Simulation summary

Crystal & Space group & Method & Volume [Å³/atom] & expt. \\
\hline
AuPd & Pmmn & r²SCAN & 16.2 & - \\
SrZn & R$\bar{3}$m & BEEF-vdW & 35.4 & - \\
Al4CO4 & Cmc21 & LDA & 12.1 & volume = 12.46 Å³/atom (diffraction) \\
beta-diniobium nitride & - & PBEsol & 13.2 & - \\
K2CdThS4 & P2/m & r²SCAN & 26.6 & - \\
Pb$_{2}$CdSeTe$_{2}$ & Imm2 & r²SCAN & 30.8 & - \\
Ir$_{5}$Rh$_{3}$ & P4/mmm & r2SCAN+rVV10 & 13.9 & - \\
LaRuGeN & P4/nmm & r²SCAN & 17.4 & - \\